r2SCAN predicts that NaLi2Sb in Fm-3m, cubic has a vibrational free energy F_vib at T = 50 K of 37 meV atom⁻¹, a vibrational free energy F_vib at T = 100 K of 34 meV atom⁻¹, a vibrational free energy F_vib at T = 200 K of 17 meV atom⁻¹, a vibrational free energy F_vib at T = 298 K of -10 meV atom⁻¹, a vibrational free energy F_vib at T = 600 K of -135 meV atom⁻¹ and a vibrational free energy F_vib at T = 1000 K of -358 meV atom⁻¹.

r2SCAN predicts that AgMnSnSe4 in Imma, orthorhombic (absolute temperature 300 K) has a frequency at which the normalised accumulated lattice thermal conductivity reaches 50% of 27 1/cm and a frequency at which the normalised accumulated lattice thermal conductivity reaches 90% of 78 1/cm.

r2SCAN gives AgZnAlF6 in P-31c, trigonal an isochoric specific heat capacity (298 K) of 0.589 kJ/(kg K).

r2SCAN gives Ca3MgS4 in P4/mmm, tetragonal a calcium phonon band centre of 197 1/cm, a magnesium phonon band centre of 153 1/cm and a sulfur phonon band centre of 214 1/cm.

HSE06 with spin–orbit coupling predicts that MgZrN2 in I4_1/amd, tetragonal has a ratio of electrical conductivity to relaxation time at 900 K without doping of 0.00040 ×10¹⁸ per Ω m s.

r2SCAN predicts that TbAl in Pbcm has a one-dimensional r.m.s. amplitude of vibration of terbium atoms at 298 K of 0.088 Å and a one-dimensional r.m.s. amplitude of vibration of aluminum atoms at 298 K of 0.088 Å.

r²SCAN with spin–orbit coupling gives Sr5Bi2OS in P4/mmm, tetragonal (remark: The undoped crystal's own electrons and holes change the coefficient by 10 μV/K or more up to 10¹⁸ per cm³ at 900 K, and the second set's often at heavier doping and lower temperature too. Those values hang on the gap, and on giving electrons and holes the same relaxation time. r2SCAN usually makes a gap too narrow. HSE06 gives these bands a gap of 0.90 eV) a thermopower of the undoped material at 600 K assuming DOS-proportional scattering of 229 μV/K and a thermopower of the undoped material at 900 K assuming DOS-proportional scattering of 200 μV/K.

r2SCAN gives ThCr2Si2-type LaIr2Si2 a one-dimensional r.m.s. amplitude of vibration of lanthanum atoms at 298 K of 0.067 Å, a one-dimensional r.m.s. amplitude of vibration of iridium atoms at 298 K of 0.057 Å and a one-dimensional r.m.s. amplitude of vibration of silicon atoms at 298 K of 0.066 Å.

r²SCAN+U gives SnVO4 in Cmmm, orthorhombic (absolute temperature 600 K) a frequency below which phonons contribute 50% of κL in 100 nm grains of 144 1/cm and a frequency below which phonons contribute 90% of κL in 100 nm grains of 353 1/cm.

r²SCAN+U gives Mn2CrTaO6 in R3, rhombohedral a one-dimensional r.m.s. amplitude of vibration of manganese atoms at 298 K of 0.082 Å, a one-dimensional r.m.s. amplitude of vibration of chromium atoms at 298 K of 0.055 Å, a one-dimensional r.m.s. amplitude of vibration of tantalum atoms at 298 K of 0.056 Å and a one-dimensional r.m.s. amplitude of vibration of oxygen atoms at 298 K of 0.076 Å.

r2SCAN predicts that Ba2CrN3 in P-1, triclinic (absolute temperature 600 K) has a frequency at which the normalised accumulated lattice thermal conductivity reaches 50% of 42 1/cm and a frequency at which the normalised accumulated lattice thermal conductivity reaches 90% of 215 1/cm.

r2SCAN predicts that LaScTeO6 in P-31c, trigonal (absolute temperature 300 K) has an intragranular κ_lat along the a axis (grain size 100 nm) of 4.5 W/m·K, a phonon thermal conductivity in the b direction inside one 100 nm grain of 4.5 W/m·K and a lattice thermal conductivity κL of an individual 100 nm crystallite along the c axis of 3.9 W/m·K.

r2SCAN gives ZnBeSe2 in Pmn21 (at 600 K) a frequency below which phonons contribute 50% of κL in 100 nm grains of 74 1/cm and a frequency below which phonons contribute 90% of κL in 100 nm grains of 154 1/cm.

r2SCAN predicts that Sr2In2O5 in C2/m, monoclinic has a Raman shift of the strongest line of 519 1/cm, a percent of the area under the Raman spectrum due to the strongest band of 42, a differential Raman cross section per unit volume of the strongest line of 93 ×10⁻⁹ per cm per sr, a spectrally integrated Raman efficiency (all bands) of 220 ×10⁻⁹ per cm per sr and a ⟨ε∞⟩ of 4.02.

HSE06 with spin–orbit coupling gives electrons in Cu3NbTe3Se in R3m a maximum PF/τ at 300 K of 14 ×10¹⁰ W/(m K² s), a maximum PF/τ at 600 K of 29 ×10¹⁰ W/(m K² s) and a maximum PF/τ at 900 K of 39 ×10¹⁰ W/(m K² s).

r²SCAN+U gives perovskite FeTiO3 a volume of 10.1 Å³ per atom. Measurements on FeTiO3 (R-3) find a volume of 10.53 Å³/atom (diffraction).

r2SCAN predicts that the XPS Mg 2p signal of wolframite-type MgWO4 in P2/c, monoclinic (reference: magnesium, in space group 194) has a core-electron binding energy (CEBE) measured from the VB top of 47.83 eV, a shift in binding energy of -1.67 eV, an initial-state shift of -3.84 eV and a screening contribution to the core-level shift of 2.17 eV.

r2SCAN gives NaLuS2 in R-3m, rhombohedral (absolute temperature 600 K) a median group speed of heat-carrying modes in the direction of poorest heat conduction of 1.8 km s⁻¹ and a median phonon lifetime (heat-carrying modes, minimum-κ direction) of 15 ps.

r2SCAN predicts that TaNb2O6 in P4_2/mnm, tetragonal has a per cent change in a-axis length for a unit-cell volume change of 1 per cent of 0.32 and a percentage change in lattice constant c for a volume change of 1% of 0.36.

HSE06 with spin–orbit coupling predicts that n-type carriers in gray As has a Seebeck coefficient α for a doping density of 1e+18/cm³ at 300 K of 9 μV/K, a Seebeck coefficient α for a doping density of 1e+19/cm³ at 300 K of 9 μV/K, a Seebeck coefficient α for a doping density of 1e+20/cm³ at 300 K of 10 μV/K and a Seebeck coefficient α for a doping density of 1e+21/cm³ at 300 K of -23 μV/K.

r²SCAN+U predicts that La2CoScO6 in Fm-3m, cubic (remark: has imaginary modes; without LO-TO splitting) has a highest-frequency Γ mode without LO–TO splitting of 813 1/cm.

r2SCAN predicts that hexagonal Ga2S3 in P6_1, hexagonal (remark: signs depend on the cell's orientation) has a d14 coefficient of 1.7 pC/N, a d15 coefficient of 3.4 pC/N, a d31 coefficient of -2.0 pC/N and a d33 coefficient of 1.3 pC/N.

r²SCAN+rVV10 gives Hg2CdTe2S in Cmc21 a vibrational free energy F_vib at T = 50 K of 18 meV atom⁻¹, a vibrational free energy F_vib at T = 100 K of 8 meV atom⁻¹, a vibrational free energy F_vib at T = 200 K of -26 meV atom⁻¹, a vibrational free energy F_vib at T = 298 K of -71 meV atom⁻¹, a vibrational free energy F_vib at T = 600 K of -254 meV atom⁻¹ and a vibrational free energy F_vib at T = 1000 K of -556 meV atom⁻¹.

r²SCAN with spin–orbit coupling predicts that MgHg2Te3 in Cmc21 (remark: The undoped crystal's own electrons and holes change the coefficient by 10 μV/K or more up to 10¹⁸ per cm³ at 600 K and up to 10¹⁹ at 900 K, and the second set's often at heavier doping and lower temperature too. Those values, of which some even have their sign reversed, hang on the gap, and on giving electrons and holes the same relaxation time. r2SCAN usually makes a gap too narrow. HSE06 gives these bands a gap of 0.83 eV) has a ratio of electrical conductivity to relaxation time at 300 K without doping of 3.2e-05 ×10¹⁸ per Ω m s, a ratio of electrical conductivity to relaxation time at 600 K without doping of 0.016 ×10¹⁸ per Ω m s and a ratio of electrical conductivity to relaxation time at 900 K without doping of 0.16 ×10¹⁸ per Ω m s.